L12 LiAl3 | r²SCAN | volume per atom: 16.0 A^3/atom
SrPb3Cu8O8 (space group P-1) | r²SCAN+U | volume per atom: 15.2 A^3/atom
magnesite (MgCO3) | r²SCAN+rVV10 | volume per atom: 9.2 A^3/atom; vs experiment: volume 9.30 Å³/atom (diffraction)
Au3Cr11O18 (space group P-1) | r²SCAN+U | volume per atom: 10.6 A^3/atom
Na3CaFe2(PO4)3 (space group P-1) | r²SCAN+U | volume per atom: 11.6 A^3/atom
Sc3Ga5 (space group Pnma) | r²SCAN | volume per atom: 18.0 A^3/atom
HfMo2O8 (space group P-3m1) | r²SCAN | volume per atom: 16.6 A^3/atom
TcGe (space group P2_13) | r²SCAN | volume per atom: 14.5 A^3/atom
ScHfTe3 (space group R-3) | r²SCAN | volume per atom: 29.4 A^3/atom
Mg15Ti2O14NF4 (space group P-3m1) | r²SCAN | volume per atom: 9.8 A^3/atom
CdGa20P20S (space group P3) | r²SCANh | volume per atom: 20.4 A^3/atom
Na3Zr4Se7 (space group R3) | r²SCAN | volume per atom: 21.6 A^3/atom
CoBeP (space group Pnma) | r²SCAN | volume per atom: 9.8 A^3/atom
Bi4WO8Te (space group P-42m) | r²SCAN | volume per atom: 17.4 A^3/atom
In2Ti2O7 (space group Fd-3m) | HSE06 | volume per atom: 11.1 A^3/atom
WPd4 (space group I4/m) | r²SCAN | volume per atom: 14.8 A^3/atom